Simulation summary

[LDA (VWN)] PuSb in Fm-3m: D(E) averaged from about 0.2 eV below to about 0.2 eV above EF = 4.694 states/eV per atom, mean Fermi speed = 0.607 10⁵ m/s, spin polarization near the Fermi level = 97.41 %, maximum local spin moment = 4.825 μB [expt.: ordered moment 0.75 μB (for Pu, at a low temperature, by neutron diffraction, on a single crystal)]
[hybrid DFT (HSE06)] CCoLa2Mg in P4/mmm, tetragonal, P = 4 GPa: D(E) averaged from about 0.2 eV below to about 0.2 eV above EF = 0.496 states/eV per atom
[DFT-LDA] Ag3Cu4Pt in Pmm2, orthorhombic: D(E) averaged from about 0.2 eV below to about 0.2 eV above EF = 0.247 states/eV per atom
[DFT-LDA] Co5P2Y2 in P4/mmm, tetragonal: D(E) averaged from about 0.2 eV below to about 0.2 eV above EF = 0.679 states/eV per atom, spin polarization near the Fermi level = -34.35 %, maximum local spin moment = 0.495 μB
[DFT (r2SCAN)] SrNiAgSi in R3m: D(E) averaged from about 0.2 eV below to about 0.2 eV above EF = 0.445 states/eV per atom, mean Fermi speed = 5.881 10⁵ m/s
[r2SCAN+SOC] Fe2V2W in R-3m, rhombohedral (remark: doubtful): D(E) averaged from about 0.2 eV below to about 0.2 eV above EF = 0.490 states/eV per atom, maximum local spin moment = 2.488 μB, maximum absolute site-resolved orbital moment m_orb = 0.056 μB
[optB86b-vdW] Al4RhRu2 in R-3m, rhombohedral: D(E) averaged from about 0.2 eV below to about 0.2 eV above EF = 0.420 states/eV per atom
[DFT (PBEsol)] Ru7Ta in Fm-3m, cubic: D(E) averaged from about 0.2 eV below to about 0.2 eV above EF = 0.908 states/eV per atom
[HSE06+D3(BJ)] TiMoSe4 in Cm: D(E) averaged from about 0.2 eV below to about 0.2 eV above EF = 0.239 states/eV per atom
[DFT (PBEsol)] AlCu3Pt4 in I4/mmm, tetragonal: D(E) averaged from about 0.2 eV below to about 0.2 eV above EF = 0.396 states/eV per atom, polycrystalline shear modulus in the Voigt-Reuss-Hill approximation = 73.60 GPa, modulus of elasticity (Hill average) = 198.9 GPa, C11 = 312.5 GPa, C12 = 173.9 GPa, C13 = 201.1 GPa
[hybrid DFT (HSE06)] tetragonal RhTi: D(E) averaged from about 0.2 eV below to about 0.2 eV above EF = 0.883 states/eV per atom, mean Fermi speed = 4.308 10⁵ m/s, polycrystalline shear modulus in the Voigt-Reuss-Hill approximation = 53.66 GPa, modulus of elasticity (Hill average) = 148.6 GPa, C11 = 330.1 GPa, C12 = 143.4 GPa
[DFT-LDA] MnPd4Cu3Ni in Fmm2: D(E) averaged from about 0.2 eV below to about 0.2 eV above EF = 0.635 states/eV per atom, spin polarization near the Fermi level = -4.43 %, maximum local spin moment = 3.579 μB
[r2SCAN+rVV10] S in I4/mmm: D(E) averaged from about 0.2 eV below to about 0.2 eV above EF = 0.313 states/eV per atom, mean Fermi speed = 9.192 10⁵ m/s
[vdW-DF3-opt2] Bi2GaTi3Zr3 in P-62m, hexagonal, +1.6% (0001) biaxial strain: D(E) averaged from about 0.2 eV below to about 0.2 eV above EF = 0.430 states/eV per atom
[LAK] AgAlCuPt in F-43m, cubic: D(E) averaged from about 0.2 eV below to about 0.2 eV above EF = 0.317 states/eV per atom, mean Fermi speed = 10.99 10⁵ m/s
[PBEsol+SOC] BaLaFeTaO6 in I-4: D(E) averaged from about 0.2 eV below to about 0.2 eV above EF = 0.412 states/eV per atom, maximum local spin moment = 3.565 μB, maximum absolute site-resolved orbital moment m_orb = 0.123 μB
[rev-vdW-DF2] N2PbSi4Zn in P-6m2, hexagonal, in the unit cell of ZnPbGe4N2: D(E) averaged from about 0.2 eV below to about 0.2 eV above EF = 0.324 states/eV per atom
[DFT-LDA] Pt2Ta3TiW2 in I4mm, tetragonal: D(E) averaged from about 0.2 eV below to about 0.2 eV above EF = 0.793 states/eV per atom
[DFT (r2SCAN)] C4MoTi3 in R-3m, rhombohedral: D(E) averaged from about 0.2 eV below to about 0.2 eV above EF = 0.261 states/eV per atom, polycrystalline shear modulus in the Voigt-Reuss-Hill approximation = 208.0 GPa, modulus of elasticity (Hill average) = 502.3 GPa, C11 = 565.1 GPa, C12 = 137.3 GPa, C13 = 156.1 GPa
[AM05] GeNiPt5Si2 in I-4m2, tetragonal: D(E) averaged from about 0.2 eV below to about 0.2 eV above EF = 0.322 states/eV per atom
[DFT (r2SCAN)] copper(I) hexafluoroantimonate (CuSbF6) in Fm-3m, cubic (remark: doubtful): D(E) averaged from about 0.2 eV below to about 0.2 eV above EF = 0.292 states/eV per atom
[DFT (PBEsol)] Pd3Sn in P63/mmc, on the lattice of Ni3Sn: D(E) averaged from about 0.2 eV below to about 0.2 eV above EF = 0.260 states/eV per atom
[v2-sregTM] Cu7Ti2 in C2/m, monoclinic: D(E) averaged from about 0.2 eV below to about 0.2 eV above EF = 0.723 states/eV per atom
[TM] FeRh3 in P63/mmc, hexagonal (remark: not the ground state): D(E) averaged from about 0.2 eV below to about 0.2 eV above EF = 1.265 states/eV per atom, spin polarization near the Fermi level = 29.66 %, maximum local spin moment = 3.031 μB